Calculated properties

Task: estimate the DFT-PBE result for MgO in Fm-3m (+1.5% uniaxial strain along [110], other dimensions held) (remark: without LO-TO splitting).
Answer: highest zone-center phonon frequency 375 cm-1
When unstrained MgO (rocksalt, Fm-3m) is measured, the highest zone-centre phonon is 396 cm⁻¹ (single crystal, 300 K, infrared spectroscopic ellipsometry).

Q: What does MACE-MPA-0 (machine-learned potential) give for Lu2GaScSe6 in P-6m2 (remark: without LO-TO splitting)?
A: The highest zone-center phonon frequency is 269 cm-1.

Q: What does PET-OMAD-S (machine-learned potential) give for orthorhombic tridymite (silicon dioxide) in C2221 (+2% biaxial strain in the (001) plane, other dimensions held) (remark: without LO-TO splitting)?
A: The highest zone-center phonon frequency is 1231 cm-1.
As measured, unstrained SiO2 (rutile (stishovite), P42/mnm) has a highest zone-centre phonon of 967 cm⁻¹ (Raman scattering).

Task: estimate the PET-OMat-S (machine-learned potential) result for ZnLa2P2Te in P-6m2 (remark: without LO-TO splitting).
Answer: highest zone-center phonon frequency 423 cm-1

Q: What does r2SCAN+D3(BJ) give for trigonal Te in P3221 (+1.6% biaxial strain in the (0001) plane, other dimensions held) (remark: without LO-TO splitting)?
A: The highest zone-center phonon frequency is 140 cm-1.
In the lab, unstrained Te (P3121) shows a highest zone-centre phonon of 141.2 cm⁻¹ (powder, Raman).

Task: estimate the MACE-MPA-0 (machine-learned potential) result for Ca3Au3SbPAs in P-6 (remark: without LO-TO splitting).
Answer: highest zone-center phonon frequency 210 cm-1

Task: estimate the PET-OMAD-S (machine-learned potential) result for L12 PdCu3 (-1% biaxial strain in the (111) plane) (remark: without LO-TO splitting).
Answer: highest zone-center phonon frequency 254 cm-1

Task: estimate the SevenNet-0 (machine-learned potential) result for CsAg2In2As3 in P-4m2 (+1.5% biaxial strain in the (001) plane, other dimensions held) (remark: without LO-TO splitting).
Answer: highest zone-center phonon frequency 164 cm-1

Task: estimate the SevenNet-l3i5 (machine-learned potential) result for aluminium niobate (AlNbO4) in Cmmm (+3% uniaxial strain along [001]) (remark: without LO-TO splitting).
Answer: highest zone-center phonon frequency 775 cm-1

Q: What does DFT-PBE give for TaNbP2 in Imm2 (remark: without LO-TO splitting)?
A: The highest zone-center phonon frequency is 392 cm-1.

Task: estimate the DFT-PBEsol result for a nanosheet of potassium iodide (KI) (on the lattice of TlI) (remark: without LO-TO splitting).
Answer: highest zone-center phonon frequency 118 cm-1

Q: What does MACE-MPA-0 (machine-learned potential) give for Cs2ClI in R-3m (remark: without LO-TO splitting)?
A: The highest zone-center phonon frequency is 88 cm-1.

Task: estimate the DFT (LDA) result for HgCd2S2Se in P3m1 (remark: without LO-TO splitting).
Answer: highest zone-center phonon frequency 294 cm-1

Q: What does PET-OMat-S (machine-learned potential) give for Mg2CdCo3O6 in P3m1 (remark: without LO-TO splitting)?
A: The highest zone-center phonon frequency is 579 cm-1.

Q: What does MACE-MPA-0 (machine-learned potential) give for In3Ga3P2As4 in Pm (remark: without LO-TO splitting)?
A: The highest zone-center phonon frequency is 328 cm-1.

Task: estimate the PET-MAD-S 1.6+D3(BJ) (machine-learned potential) result for PbSiAs2 in R3m (remark: without LO-TO splitting).
Answer: highest zone-center phonon frequency 441 cm-1

Task: estimate the MACE-MPA-0 (machine-learned potential) result for La2CdSiO6 in P4/mmm (remark: without LO-TO splitting).
Answer: highest zone-center phonon frequency 998 cm-1

Task: estimate the DFT-PBE result for LaHg2 in P6/mmm (-1% biaxial strain in the (0001) plane) (remark: without LO-TO splitting).
Answer: highest zone-center phonon frequency 115 cm-1

Q: What does PET-OMAD-S (machine-learned potential) give for NaPdPSe4 in I4/mcm (remark: without LO-TO splitting)?
A: The highest zone-center phonon frequency is 447 cm-1.

Q: What does PET-OMat-S (machine-learned potential) give for TiVCN in P3m1 (remark: without LO-TO splitting)?
A: The highest zone-center phonon frequency is 727 cm-1.

Q: What does DFT (LDA) give for LiNiAl2 in Fm-3m (remark: without LO-TO splitting)?
A: The highest zone-center phonon frequency is 494 cm-1.

Q: What does PET-OMAD-S (machine-learned potential) give for KLiH2S2 in P-4m2 (at 8 GPa) (remark: without LO-TO splitting)?
A: The highest zone-center phonon frequency is 2422 cm-1.

Q: What does PBE+D3 give for WZ aluminium arsenide (remark: without LO-TO splitting)?
A: The highest zone-center phonon frequency is 358 cm-1.
As measured, AlAs (zinc blende, F-43m) has a highest zone-centre phonon of 363 cm⁻¹ (Raman).

Q: What does PET-OMAD-S (machine-learned potential) give for In6GaAlP8 in Pm (remark: without LO-TO splitting)?
A: The highest zone-center phonon frequency is 407 cm-1.